Simulation summary

Q: What does optB86b-vdW give for tetragonal Ti2Nb4NiRu5 [I4/mmm, #139]?
A: The electronic density of states near the Fermi level (within about 0.4 eV) is 0.867 states/eV per atom.

In experiments on FePd3 (Pm-3m), the ordered moment is 3 μB (for Fe, a preliminary value, reduced to 0 K, by neutron diffraction, on an ordered as-cast sample).
Task: estimate the rVV10 result for tetragonal FePd3 [P4/mmm, #123].
Answer: electronic density of states near the Fermi level (within about 0.4 eV) 1.166 states/eV per atom and largest local spin magnetic moment μ_spin 3.291 μ_B

Q: What does BEEF-vdW give for orthorhombic Zr6Ta3IrRh2 [Cmmm, #65]?
A: The electronic density of states near the Fermi level (within about 0.4 eV) is 0.929 states/eV per atom and the ΔH_mix relative to Zr2TaRh (P4/mmm) and Zr2TaIr (P4/mmm) is -4.083 meV per atom.

Task: estimate the DFT-PBEsol result for tetragonal Ta4Nb4NiPd3 [I4mm, #107] (under 1.5 GPa).
Answer: electronic density of states near the Fermi level (within about 0.4 eV) 0.772 states/eV per atom

Q: What does optB88-vdW give for monoclinic MgFe2O3 [C2/m, #12] (remark: not the ground state)?
A: The electronic density of states near the Fermi level (within about 0.4 eV) is 0.672 states/eV per atom and the largest local spin magnetic moment μ_spin is 3.402 μ_B.

Q: What does DFT-PBEsol give for tetragonal Ba2Sr2InGa3Al4 [I4mm, #107] (under +4.5% shear between [110] and [001])?
A: The electronic density of states near the Fermi level (within about 0.4 eV) is 0.366 states/eV per atom, the strain energy per atom is 4.156 meV per atom and the shear stress is 1.099 GPa.

Task: estimate the v2-sregTM result for orthorhombic CdCu2O3 [Pmmn, #59].
Answer: electronic density of states near the Fermi level (within about 0.4 eV) 0.291 states/eV per atom

Q: What does DFT-HSE06 give for tetragonal Ru2Rh4In5Ga [I4mm, #107] (+3% uniaxial strain parallel to [110])?
A: The electronic density of states near the Fermi level (within about 0.4 eV) is 0.235 states/eV per atom, the strain energy per atom is 7.397 meV per atom and the uniaxial stress (+ tensile, − compressive) is 5.001 GPa.

Q: What does HISS give for tetragonal CdInGa4 [I-4m2, #119]?
A: The electronic density of states near the Fermi level (within about 0.4 eV) is 0.324 states/eV per atom.

Task: estimate the DFT-r2SCAN result for HfGaSb [P4/nmm].
Answer: electronic density of states near the Fermi level (within about 0.4 eV) 0.676 states/eV per atom and highest zone-center phonon frequency of the computed cell 179.1 cm-1

Q: What does rev-vdW-DF2 give for tetragonal Zr5ScRu2Pt4 [I4mm, #107]?
A: The electronic density of states near the Fermi level (within about 0.4 eV) is 0.723 states/eV per atom.

Q: What does DFT-PBEsol give for monoclinic Mg3Hf5Zr [Cm, #8]?
A: The electronic density of states near the Fermi level (within about 0.4 eV) is 0.700 states/eV per atom, the VRH shear modulus G is 51.52 GPa, the Young's modulus (Voigt–Reuss–Hill average) is 127.2 GPa, the highest zone-center phonon frequency of the computed cell is 243.8 cm-1, the ΔH_mix relative to MgZr2 (R-3m) and MgHf2 (R-3m) is 0.898 meV per atom and the Poisson's ratio νH in the Hill approximation is 0.235.

Q: What does DFT-PBEsol give for hexagonal SrPt2Al9 [P6/mmm, #191] (in the SrCo2Al9 lattice)?
A: The electronic density of states near the Fermi level (within about 0.4 eV) is 0.340 states/eV per atom.

Q: What does DFT-r2SCAN give for cubic InSnSb [F-43m, #216] (remark: doubtful)?
A: The electronic density of states near the Fermi level (within about 0.4 eV) is 0.493 states/eV per atom.

Task: estimate the vdW-DF2 result for tetragonal YZr2Rh3 [P4/mmm, #123].
Answer: electronic density of states near the Fermi level (within about 0.4 eV) 0.902 states/eV per atom

Task: estimate the DFT-PBEsol result for monoclinic Mg2Hg4TeSSe4 [C2/m, #12].
Answer: electronic density of states near the Fermi level (within about 0.4 eV) 0.330 states/eV per atom

Q: What does r²SCAN+D3(BJ)-ATM give for monoclinic WTiZr2S8 [C2/m, #12]?
A: The electronic density of states near the Fermi level (within about 0.4 eV) is 0.371 states/eV per atom.

Task: estimate the DFT-HSE06 result for trigonal HfNb3Si2C6 [P3m1, #156].
Answer: electronic density of states near the Fermi level (within about 0.4 eV) 0.285 states/eV per atom, VRH shear modulus G 79.15 GPa, Young's modulus (Voigt–Reuss–Hill average) 209.6 GPa, elastic constant C11 340.8 GPa, elastic constant C12 125.6 GPa and elastic constant C13 127.7 GPa

Task: estimate the SG4 result for Zr3RuPt2 [P4/mmm].
Answer: electronic density of states near the Fermi level (within about 0.4 eV) 0.768 states/eV per atom

Task: estimate the DFT (LDA) result for orthorhombic TaNb2Mn3Co3Ga3 [Imm2, #44].
Answer: electronic density of states near the Fermi level (within about 0.4 eV) 0.612 states/eV per atom

Q: What does DFT-PBEsol give for monoclinic Ti10CdIn [C2/m, #12] (uniaxial ε_[100] = -3%, ε⊥ = 0)?
A: The electronic density of states near the Fermi level (within about 0.4 eV) is 1.297 states/eV per atom, the strain energy per atom is 6.984 meV per atom and the uniaxial stress (+ tensile, − compressive) is -4.350 GPa.

Task: estimate the DFT-r2SCAN result for monoclinic Ce2Co2Si3Ge3 [C2, #5].
Answer: electronic density of states near the Fermi level (within about 0.4 eV) 1.447 states/eV per atom, highest zone-center phonon frequency of the computed cell 413.0 cm-1 and ΔH_mix relative to CeCoGe3 (I4mm) and CeCoSi3 (I4mm) 5.834 meV per atom

Q: What does DFT-PBEsol give for orthorhombic Ag10PtAu [Fmmm, #69]?
A: The electronic density of states near the Fermi level (within about 0.4 eV) is 0.279 states/eV per atom.

Task: estimate the DFT-PBEsol result for Lu2InSn3O6 [C2/m].
Answer: electronic density of states near the Fermi level (within about 0.4 eV) 0.132 states/eV per atom, VRH shear modulus G 46.11 GPa, Young's modulus (Voigt–Reuss–Hill average) 121.9 GPa, Poisson's ratio νH in the Hill approximation 0.322, speed of sound (longitudinal, polycrystalline) 4.737 km s⁻¹ and polycrystalline shear wave velocity 2.429 km s⁻¹

Q: What does DFT-PBEsol give for Ge13C [I-4m2] (+2% biaxial strain in the (001) plane)?
A: The electronic density of states near the Fermi level (within about 0.4 eV) is 0.122 states/eV per atom, the strain energy per atom is 6.565 meV per atom and the average of the two in-plane principal stresses (tension taken as positive) is 2.365 GPa.

Q: What does DFT-r2SCAN give for Y4Ir2AgAuC2 [I4/mmm]?
A: The electronic density of states near the Fermi level (within about 0.4 eV) is 0.319 states/eV per atom and the highest zone-center phonon frequency of the computed cell is 980.2 cm-1.

Task: estimate the optB88-vdW result for tetragonal YLuZnIn [I-4m2, #119].
Answer: electronic density of states near the Fermi level (within about 0.4 eV) 0.665 states/eV per atom

Task: estimate the DFT-PBEsol result for orthorhombic TaCoNi [Imma, #74].
Answer: electronic density of states near the Fermi level (within about 0.4 eV) 1.216 states/eV per atom, VRH shear modulus G 126.7 GPa, Young's modulus (Voigt–Reuss–Hill average) 327.8 GPa, highest zone-center phonon frequency of the computed cell 404.4 cm-1, Poisson's ratio νH in the Hill approximation 0.293 and speed of sound (longitudinal, polycrystalline) 5.684 km s⁻¹

Q: What does LAK give for trigonal LaSc2Al3N6 [P3m1, #156] (in the YSc2Al3N6 lattice)?
A: The electronic density of states near the Fermi level (within about 0.4 eV) is 0.118 states/eV per atom.

Q: What does DFT-HSE06 give for trigonal Ba3Fe2PbO9 [P-3m1, #164] (remark: not the ground state)?
A: The electronic density of states near the Fermi level (within about 0.4 eV) is 0.076 states/eV per atom, the spin polarization near EF is 95.24 % and the largest local spin magnetic moment μ_spin is 3.706 μ_B.

Task: estimate the DFT-PBEsol result for monoclinic YLu3B4 [Cm, #8].
Answer: electronic density of states near the Fermi level (within about 0.4 eV) 0.599 states/eV per atom, VRH shear modulus G 59.35 GPa, Young's modulus (Voigt–Reuss–Hill average) 141.8 GPa, highest zone-center phonon frequency of the computed cell 958.8 cm-1, ΔH_mix relative to YB (Cmcm) and LuB (Cmcm) 4.351 meV per atom and Poisson's ratio νH in the Hill approximation 0.195

Q: What does DFT-HSE06 give for monoclinic Y6P3TeSe2 [C2/m, #12]?
A: The electronic density of states near the Fermi level (within about 0.4 eV) is 0.293 states/eV per atom.